- LaAu [#62]: DFT-PBEsol volume 26.4 Å³/atom
- In4(P2S6)3 [#14]: RPBE (remark: it relaxed far from the starting structure) volume 30.4 Å³/atom; vs measured: volume = 22.39 Å³/atom (diffraction)
- InTe-II: rev-vdW-DF2 volume 30.4 Å³/atom; vs measured: volume = 29.22 Å³/atom (diffraction)
- Mo5Ge3 [#193]: OFR2 volume 15.0 Å³/atom